Calculations on Pb$_2$Zr$_3$O$_8$ (C2/m, no. 12) (+1% biaxial strain in the (010) plane) with r²SCAN yield an average volume per atom of 16.2 Å³ per atom.

With r²SCAN, we obtain for Zn$_3$SiGe$_2$C$_3$S$_3$ (P31c, no. 159) an average volume per atom of 14.7 Å³ per atom.

With HSE06, we obtain for In$_4$AlPSb$_4$ (R3m, no. 160) an average volume per atom of 32.0 Å³ per atom.

Calculations on BaBiSbO$_6$ (P312, no. 149) with SevenNet-0 (machine-learned potential) yield an average volume per atom of 17.3 Å³ per atom.

With MACE-MPA-0 (machine-learned potential), we obtain for Zn4InAlO7 (P63/mmc) (-1.6% uniaxial strain along [1-100]) an average volume per atom of 12.0 Å³ per atom.

Calculations on MgSi$_2$O$_5$ (Cmcm, no. 63) with SG4 yield an average volume per atom of 9.4 Å³ per atom.

Calculations on CrV2ZnN (P4/mmm) with r²SCAN (remark: doubtful) yield an average volume per atom of 12.3 Å³ per atom.

With MACE-MPA-0 (machine-learned potential), we obtain for YHfPt$_2$ (P4/mmm, no. 123) an average volume per atom of 20.2 Å³ per atom.

Calculations on La2Rh4IrAs3 (P-4m2) with MACE-MPA-0 (machine-learned potential) yield an average volume per atom of 18.9 Å³ per atom.

With MACE-MPA-0 (machine-learned potential), we obtain for Fe$_4$PdAl$_5$ (P4/mmm, no. 123) an average volume per atom of 12.2 Å³ per atom.

With PET-OMat-S+D3(BJ) (machine-learned potential), we obtain for C$_2$H$_8$N$_4$O$_3$ (P2$_1$/c, no. 14) (at 1.5 GPa) an average volume per atom of 8.0 Å³ per atom. As measured, C2H8N4O3 (P21/c) at ambient pressure has a volume of 8.65 Å³/atom (293 K, diffraction).

Calculations on Cu$_2$GeS$_3$ (Cm, no. 8) with HSE06 yield an average volume per atom of 18.8 Å³ per atom.

With PBEsol, we obtain for LuGa2Al4P7 (Imm2) (at 2 GPa) an average volume per atom of 20.9 Å³ per atom.

With MACE-MPA-0 (machine-learned potential), we obtain for YbPdAs (P-62m) (at 6 GPa) an average volume per atom of 18.2 Å³ per atom.

Calculations on Sc$_7$Ge$_2$Te$_2$ (Imm2, no. 44) (+0.75% uniaxial strain along [001]) with r²SCAN yield an average volume per atom of 22.5 Å³ per atom.

Calculations on L12 LaPd3 (Pm-3m) with MACE-MPA-0 (machine-learned potential) yield an average volume per atom of 19.2 Å³ per atom. Measurements on LaPd3 (Pm-3m) find a volume of 18.89 Å³/atom (diffraction).

With PBEsol, we obtain for Pd$_2$NiSi$_2$ (P3m1, no. 156) an average volume per atom of 15.1 Å³ per atom.

Calculations on PbZn$_2$O$_3$ (Immm, no. 71) with SevenNet-0 (machine-learned potential) yield an average volume per atom of 13.2 Å³ per atom.

Calculations on ScAl$_2$Ga$_2$N$_5$ (I$\bar{4}$m2, no. 119) with HSE06 yield an average volume per atom of 11.5 Å³ per atom.

With TM, we obtain for AlSiSbN$_4$ (R3, no. 146) an average volume per atom of 16.8 Å³ per atom.

With r²SCAN+D3(BJ), we obtain for C$_{10}$H$_4$N$_2$S$_2$ (P$\bar{1}$, no. 2) an average volume per atom of 12.3 Å³ per atom. In the lab, it shows a volume of 12.78 Å³/atom (173 K, diffraction).

Calculations on Ti3Ni3GeSi2 (Imm2) with PBEsol yield an average volume per atom of 14.2 Å³ per atom.

Calculations on Ta$_2$W$_3$Mo$_2$ (R$\bar{3}$m, no. 166) (+1% biaxial strain in the (0001) plane) with PET-MAD-S 1.6 (machine-learned potential) yield an average volume per atom of 16.6 Å³ per atom.

Calculations on Fe$_5$PtPdNi (Amm2, no. 38) (-0.5% biaxial strain in the (001) plane) with EAM (force field) yield an average volume per atom of 12.2 Å³ per atom.

Calculations on InGa$_3$AsSb$_3$ (Amm2, no. 38) with PBEsol yield an average volume per atom of 28.5 Å³ per atom.

With PBEsol, we obtain for ZrIrSi (Pnma) an average volume per atom of 15.8 Å³ per atom.

With CHGNet 0.3.0+D3(BJ) (machine-learned potential), we obtain for C$_6$H$_{16}$ClN (P31c, no. 159) (at 1 GPa) an average volume per atom of 7.4 Å³ per atom. Experimentally, C6H16ClN (P31c) at ambient pressure has a volume of 8.60 Å³/atom (120 K, diffraction).

Calculations on CaSc2FeSe6 (R-3) with r²SCAN yield an average volume per atom of 24.7 Å³ per atom.

With EAM (force field), we obtain for ZrPd$_2$Cu (I4/mmm, no. 139) (remark: doubtful: it relaxed to a cell whose proportions differ from the given one's by over 8%) an average volume per atom of 16.1 Å³ per atom.

Calculations on AgAuCu$_3$In (P$\bar{3}$m1, no. 164) (P-3m1 order with 100% unlike pairs) with r²SCAN yield an average volume per atom of 15.0 Å³ per atom.

Calculations on Rb$_2$PbHfSe$_4$ (P$\bar{1}$, no. 2) (P-1 order) with PBEsol yield an average volume per atom of 29.4 Å³ per atom.

With LDA, we obtain for CrPt$_5$P (P4/mmm, no. 123) an average volume per atom of 14.5 Å³ per atom.